Calculated properties

LAK predicts that Ca2AgSn (Amm2) (+2.4% biaxial strain in the (100) plane) (remark: doubtful: the k-mesh, or the interpolation on it, may be too coarse) has a density of states within about 0.2 eV of the Fermi level of 0.475 states/eV per atom and a mean Fermi velocity of 4.766 10⁵ m/s. MACE-MPA-0 (machine-learned potential) predicts that Ta2TiHfO8 (C222) has a volume of 13.1 Å³/atom. r²SCAN predicts that Nb3P (I-42m) (at the lattice parameters of Mo3P) has a density of states within about 0.4 eV of the Fermi level of 0.723 states/eV per atom. In the lab, unstrained MgLaTl (P-62m) shows a = 7.813, c = 4.778 Å (diffraction). GGA-PBEsol gives MgLaTl (P-62m) (-0.8% uniaxial strain along [11-20]) a lattice constant a of 7.742 Å, a lattice constant c of 4.798 Å, a density of 7.389 g/cm³, a mean distance to the nearest neighbour of 3.091 Å, a shortest distance from Mg to its first shell of neighbours of 2.980 Å and a longest distance from Mg to its first shell of neighbours of 3.745 Å. GGA-PBEsol predicts that ZrSi5N8 (Pm) (at the lattice parameters of GeSi5N8) has a computed smallest direct gap of 3.038 eV. PBE+D3 predicts that ZnCdLi2P2 (R3m) has a hole mass (harmonic mean over directions) of 0.188 m_e. r²SCAN predicts that AlScLa2O6 (P4/mmm) has an electron effective mass of 0.64 m_e. GGA-PBEsol predicts that TiGeO4 (F-43m) (remark: without LO-TO splitting) has a highest zone-center phonon of 1018 cm-1. HSE gives InAl2N3 (P-3m1) a computed smallest direct gap of 2.754 eV. Measurements on unstrained TiSi (Pnma) find a density of 4.21 g/cm³ (X-ray). GGA-PBEsol predicts that TiSi (Cmmm) (-1.2% uniaxial strain parallel to [001]) has a lattice constant a of 3.625 Å, a lattice constant b of 4.148 Å, a lattice constant c of 3.745 Å, a density of 4.480 g/cm³, a mean distance to the nearest neighbour of 2.606 Å and a shortest distance from Si to its first shell of neighbours of 2.606 Å. r²SCAN gives Zn2LiO3 (C2/c) (-0.8% uniaxial strain parallel to [010]) a longest distance from Li to its first shell of neighbours of 2.157 Å. LAK gives HfAl2SrO6 (P4/mmm) (remark: doubtful: it includes the strain energy of another functional's geometry) a formation energy of -3.23 eV/atom.